Within HSE, MoS2Cl3 (P21/c) is found to have a theoretical bandgap of 2.23 eV.
Sb replacing Ge (Sb_Ge) in monoclinic K2ZrGe2O7 (C2/c, #15) (defect formation energy minimized over growth conditions) was studied in r²SCAN with HSE06 band edges (remark: further charges may be stable), where its midgap formation energy equals 0.92 eV.
Within r²SCAN+SOC, orthorhombic InS (indium monosulfide) (Pnnm, #58) is found to have an intrinsic Seebeck coefficient at 900 K with DOS scattering of -624 μV/K.
Within r²SCAN+rVV10, monoclinic NiAuBi3 (P21/m, #11) is found to have a principal EFG component Vzz at the Au site of -10.5 ×10²¹ V/m² and a gold electric field gradient (EFG) asymmetry parameter of 0.04.
Within r²SCAN, Ba5Si2Bi (I4/mcm) is found to have a VBM-referenced center of mass of the occupied Ba 5p partial DOS of -14.32 eV, a VBM-referenced center of mass of the occupied Si 3p partial DOS of -1.45 eV and a VBM-referenced center of mass of the occupied Bi 6s partial DOS of -10.45 eV.
Within HSE06+SOC, tetragonal Cu2S (cuprous sulfide) (P43212, #96) is found to have an intrinsic Seebeck coefficient at 900 K with DOS scattering of -920 μV/K.
orthorhombic Sc3IrCu (Cmcm, #63) was studied in r²SCAN, where its principal EFG component Vzz at the Ir site equals 0.77 ×10²¹ V/m², its iridium electric field gradient (EFG) asymmetry parameter equals 0.45, its magnitude of e²qQ/h at the Ir site equals 15.1 MHz and its highest Ir NQR frequency equals 7.83 MHz.
Within r²SCAN, the 193Ir nuclear gamma resonance (NGR) spectrum of tetragonal BaIrAsF (P4/nmm, #129) is found to have an Ir Mössbauer ΔEQ of -0.07 mm/s.
Within r²SCAN, tetragonal V5Mo4Au (P4/mmm, #123) is found to have a principal EFG component Vzz at the Au site of -17.6 ×10²¹ V/m², a gold electric field gradient (EFG) asymmetry parameter of 0.00, a magnitude of e²qQ/h at the Au site of 233 MHz and a highest Au NQR frequency of 117 MHz.
trigonal Pd4Cu7Au (P-3m1, #164) was studied in r²SCAN, where its principal EFG component Vzz at the Au site equals 1.61 ×10²¹ V/m², its gold electric field gradient (EFG) asymmetry parameter equals 0.00, its magnitude of e²qQ/h at the Au site equals 21.4 MHz and its highest Au NQR frequency equals 10.7 MHz.
Within HSE, monoclinic CsRb2NpBr8 (P2/m, #10) is found to have a theoretical bandgap of 1.23 eV.
Within r²SCAN+SOC, tetragonal ScMnIn5 (P4/mmm, #123) is found to have a Mn orbital moment for magnetization along the c axis of 0.000 μ_B, an orbital magnetic moment of scandium with spins along the a axis of -0.014 μ_B and an orbital magnetic moment of manganese with spins along the a axis of 0.012 μ_B.
triclinic RuVSe4 (P1, #1) was studied in r²SCAN+rVV10, where its plasma frequency ωp equals 0.90 eV, its rms Fermi velocity ⟨v_F²⟩^(1/2) equals 2.07 ×10⁵ m/s, its figure of merit ρ0λ equals 132 ×10⁻¹⁶ Ω m², its ħω_p,min equals 0.74 eV, its max. plasma freq. equals 1.04 eV and its resistivity × MFP along the best axis equals 102 ×10⁻¹⁶ Ω m².
Within r²SCAN with HSE06 band edges, a vanadium vacancy defect (Va_V) in triclinic magnesium pyrovanadate (Wyckoff position 2i (0.46, 0.15, 0.36), at the chemical potential limit that most favours the defect) is found to have a midgap formation energy of 5.34 eV.
Within r²SCAN with HSE06 band edges, O replacing N (O_N) in cubic InGa3N4 (P-43m, #215) (at the chemical potentials of the host's decomposition phases) is found to have a midgap formation energy of -0.18 eV.
tetragonal V2RhPt9 (P4/mmm, #123) was studied in r²SCAN+SOC, where its magnetocrystalline anisotropy K equals -1.22 MJ/m³ and its magnetocrystalline anisotropy (MCA) equals -0.68 meV per magnetic atom.
Within r²SCAN, monoclinic Zr4Ir3Pt (Pm, #6) is found to have a principal EFG component Vzz at the Pt site of 15.7 ×10²¹ V/m² and a platinum electric field gradient (EFG) asymmetry parameter of 0.71.
A native O interstitial (O_i) in monoclinic BaMoO3(SeO3) (P21/c, #14) (defect formation energy minimized over growth conditions) was studied in r²SCAN with HSE06 band edges, where its charge-state +2 formation energy (EF at the VB maximum) equals 0.44 eV.
C28H34CoN4O12 (P-1) was studied in r²SCAN+rVV10 shifted to the HSE06 gap, where its direct absorption onset at α = 10 μm⁻¹ equals 5.51 eV.
Measurements on CaNiN (P42/mmc) find a volume of 14.98 Å³/atom (diffraction). Within r²SCAN, CaNiN (P42/mmc) is found to have a mean atomic volume of 14.6 Å³/atom.
CdGeAsP (I212121) was studied in r²SCAN, where its rms displacement of Cd along the a axis at 298 K equals 0.118 angstrom, its r.m.s. amplitude of vibration of cadmium parallel to the b axis at 298 K equals 0.115 angstrom, its u_rms of Cd along c at 298 K equals 0.124 angstrom, its rms displacement of Ge along the a axis at 298 K equals 0.092 angstrom, its r.m.s. amplitude of vibration of germanium parallel to the b axis at 298 K equals 0.091 angstrom and its u_rms of Ge along c at 298 K equals 0.088 angstrom.
triclinic RhPS4 (P-1, #2) was studied in r²SCAN+rVV10 and r²SCAN, where its polaron mass for holes equals 1.6 m₀.
Within r²SCAN, amorphous AlN on InAs (remark: a learned potential made the glass; this method failed its lab check) is found to have an insulator density of 2.978 g cm⁻³ and an optical permittivity of the dielectric of 4.407.
Rb3MnSc3S8 (R-3m) was studied in r²SCAN+rVV10 shifted to the HSE06 gap, where its direct absorption onset at α = 10 μm⁻¹ equals 2.86 eV.